First-principles data

Crystal; Symmetry; System; Theory; Remark; Result; experimental value
NiAgAl2; R3m; -3% biaxial strain in the (0001) plane; MACE-MPA-0 (machine-learned potential); -; volume 14.5 Å³ per atom; -
trigonal Rb₂ZnPtCl₆; P3̄m1, #164; -; r²SCAN; -; "density 4.144 g/cm³; mean distance to the nearest neighbour 2.686 Å; lattice constant a 6.991 Å; lattice constant c 6.098 Å; mean distance from the Pt site to its 6 nearest neighbours 2.527 Å"; -
tetragonal Ba₂SnPbO₆; P4/mmm, #123; -; GGA-PBE; doubtful; density of states within about 0.2 eV of the Fermi level 0.060 states/eV per atom; -
tetragonal Sr₂RuSnO₆; P4/mmm, #123; -; MACE-MPA-0 (machine-learned potential); -; elastic constant C44 69.05 GPa; -
monoclinic Cd₃Se₄; C2/m, #12; -; MACE-MPA-0 (machine-learned potential); -; formation energy -0.41 eV per atom; -
tetragonal NBT; P4mm, #99; at 4 GPa; SevenNet-0+D3(BJ) (machine-learned potential); -; volume 11.8 Å³ per atom; -
rhombohedral ordered AlTe₀.₅Se₀.₅; R3m, #160; -; optB88-vdW; -; formation energy -0.60 eV per atom; -
RhPtO4; Cmmm; +1.5% uniaxial strain along [010], other dimensions held; GGA-PBEsol; doubtful: the average over energy may be far from the value at the Fermi level itself, and can even change the other way; density of states within about 0.2 eV of the Fermi level 0.661 states/eV per atom; -
monoclinic ScGaAl₂N₄; Pm, #6; +4.5% biaxial strain in the (010) plane; PET-MAD-S 1.6 (machine-learned potential); -; "energy relative to the unstrained cell 51.32 meV/atom; mean in-plane stress, positive in tension 15.34 GPa"; -
Zintl phase sodium thallide; -; -; PBE+D4; -; volume 27.5 Å³ per atom; volume = 25.97 Å³/atom (diffraction)
orthorhombic Mg₂AuIn; Pmm2, #25; -; GGA-PBE; -; formation energy -0.25 eV per atom; -
cubic wolfram; Im3̄m, #229; -; GGA-PBEsol; -; bulk modulus 323 GPa; bulk modulus = 310 GPa (bcc)